crystal, space group, case, method, remark, theoretical band-gap energy [eV], experiment
2H-tungsten diselenide, -, under uniaxial strain of +1% in the [11-20] direction, GFN1-xTB (tight binding), -, 1.4, WSe2 (P63/mmc): band gap 1.2 eV (n-type)
CdAl2SiO6, P-3m1, -, optB88-vdW, -, 0.4, -
PbSnO3 (lead metastannate), Amm2, -, GW (G0W0 from PBE), -, 1.9, "PbSnO3 (Fd-3m): band gap 2.8 eV (powder, UV-vis diffuse reflectance)"
barium titanium tin oxide (Ba2TiSnO6), Fm-3m, at 8 GPa, LDA, -, 3.2, -
ordered In0.5Al0.5P, P-4m2, under uniaxial strain of +0.5% in the [110] direction, HSE, -, 2.3, "In0.5Al0.5P (zincblende random alloy, F-43m): smallest direct gap 2.6 eV (film, low-temperature optical absorption)"
Ge3S2Se, P-3m1, -, HSE, "doubtful: the step to a band edge, which was taken from another method's bands, may not hold here", 0.0, -
ordered Cd0.5Zn0.5S0.75Se0.25, P3m1, "(0001) biaxial strain, ε = +1%", PBEsol+D3(BJ), -, 0.7, -
La2ScAlO6, P4/mmm, at 8 GPa, mBJ, -, 3.6, -
AlB3N4, Imm2, -, HSE06@PBE, -, 4.0, -
ScSb3Se4Te2, R3m, -, rSCAN, -, 0.3, -
WVS3Te, P3m1, -, HSEsol, -, 0.0, -
PbSi2, P3m1, -, RPBE, -, 0.0, -